Calculated properties

HISS run on Zr2HfC3 in Immm finished: density of states within about 0.2 eV of the Fermi level = 0.087 states/eV per atom
B1WC run on NiWO4 in P2/c, No. 13 (remark: not the ground state) finished: net moment = 0.33 μB/atom
DFT-LDA run on NiAs-type AlAs in P63/mmc, No. 194, -1% strain applied along the [0001] axis finished: lowest optical phonon at the zone centre (negative if imaginary) = 166.8 cm⁻¹
DFT (PBEsol) run on Sr2AlNbO6 in Fm-3m, +1.5% uniaxial strain along [111] (remark: without LO-TO splitting) finished: top optical phonon = 829 cm-1
HISS run on MnGaSn in I4mm, No. 107 finished: density of states within about 0.4 eV of the Fermi level = 0.357 states/eV per atom, largest spin moment on one atom = 4.577 μB
DFT (PBEsol) run on SrBi2HfO6 in R3, No. 146 (remark: doubtful) finished: hole mass (harmonic mean over directions) = 2.596 m_e
SCAN+rVV10 run on Na6OS2 in P-3m1 finished: hole mass (harmonic mean over directions) = 0.948 m_e
DFT (r2SCAN) run on MgLu2O4 in Fd-3m, No. 227 finished: density = 7.695 g/cm³, mean distance to the nearest neighbour = 2.115 Å, lattice constant a = 9.112 Å, mean distance from the Mg site to its 4 nearest neighbours = 2.072 Å
HSE12s run on CaAg5Ga in I-4m2, No. 119 finished: density of states within about 0.2 eV of the Fermi level = 0.304 states/eV per atom
LDA (VWN) run on SrAg2Te2 in P-3m1, No. 164 finished: hole mass (harmonic mean over directions) = 0.170 m_e
r2SCAN+SOC run on Cs3La3S3Te2Se in Cm, No. 8 finished: energy of formation = -2.02 eV/atom
DFT-LDA run on Cd2Hg2STe3 in Pmm2, No. 25 (remark: doubtful: it includes the strain energy of another functional's geometry) finished: energy of formation = -0.27 eV/atom
hybrid DFT (HSE06) run on RbScGeCl6 in P312, No. 149, (10-10) plane strained biaxially by -2.25%, remaining dimensions unchanged finished: mean distance to the nearest neighbour = 2.586 Å, shortest distance from Ge to its first shell of neighbours = 2.623 Å, longest distance from Ge to its first shell of neighbours = 2.684 Å
DFT-LDA run on Rb4PbP2 in R-3m, No. 166 (remark: without LO-TO splitting) finished: top optical phonon = 235 cm-1
SevenNet-l3i5 (machine-learned potential) run on dolomite-type SrMgC2O6, (0001)-plane biaxial strain: -1% finished: energy relative to the unstrained cell = 1.350 meV/atom, mean in-plane stress, positive in tension = -1.823 GPa
WC run on BaScGeF in P4/nmm, No. 129, (110)-plane biaxial strain: +1% finished: calculated smallest direct gap = 0.560 eV
HISS run on Ba4GeP in P4/mmm, +3.6% shear strain between [110] and [001] finished: calculated band gap = 0.00 eV
DFT (PBEsol) run on L21 NbCo2Al, +4.5% shear, axes [001] and [110] finished: lowest optical phonon at the zone centre (negative if imaginary) = 198.7 cm⁻¹
PET-OMat-S+D3(BJ) (machine-learned potential) run on KMgCuS2 in P2/c, No. 13, at p = 3 GPa finished: volume = 20.2 Å³/atom
DFT (r2SCAN) run on Fr2MoAgBr6 in Fm-3m, No. 225 finished: energy of formation = -1.35 eV/atom
vdW-DF2 run on ZnCdO2 in P4/mmm, No. 123, +1.2% strain applied along the [001] axis finished: lowest optical phonon at the zone centre (negative if imaginary) = -140.2 cm⁻¹
hybrid DFT (HSE06) run on HfTa2Al4 in I4/mmm finished: volume = 17.3 Å³/atom
hybrid DFT (HSE06) run on BaSrSe2O6 in R-3, No. 148 finished: elastic constant C13 = 37.26 GPa, elastic constant C33 = 40.80 GPa, elastic constant C44 = 19.79 GPa, Poisson's ratio (Hill average) = 0.318, longitudinal speed of sound in a polycrystal = 4.044 km/s, transverse speed of sound in a polycrystal = 2.091 km/s
HISS+SOC run on GeSe in Cmcm, No. 63 (remark: doubtful) finished: calculated smallest direct gap = 0.577 eV; vs observed: GeSe (orthorhombic layered, Pnma): smallest direct gap 1.21 eV (300 K, photoreflectance)
DFT (r2SCAN) run on Ca2PdAu in Fm-3m, No. 225 (remark: without LO-TO splitting) finished: top optical phonon = 213 cm-1
DFT (r2SCAN) run on Y2BiO2 in I4/mmm, No. 139 finished: density of states within about 0.4 eV of the Fermi level = 0.117 states/eV per atom
DFT (r2SCAN) run on InSbS4 in C2/m, No. 12 finished: lowest optical phonon at the zone centre (negative if imaginary) = 72.04 cm⁻¹
r2SCAN+D4 run on Mg2AgInTe4 in I-42m, No. 121 finished: energy of formation = -0.70 eV/atom
HSEsol+SOC run on BaCaAs2 in P-6m2, No. 187, -1% strain applied along the [1-100] axis finished: calculated smallest direct gap = 1.021 eV, energy relative to the unstrained cell = 0.579 meV/atom, uniaxial stress, positive in tension = -0.609 GPa
r2SCAN+rVV10 run on MgCdZnS3 in R3m, No. 160 finished: energy of formation = -1.17 eV/atom
DFT (r2SCAN) run on MgC2 in P42/mnm, No. 136 finished: volume = 12.7 Å³/atom
r2SCAN+D3(BJ) run on Ca2GeSiN4 in I-4 finished: volume = 12.4 Å³/atom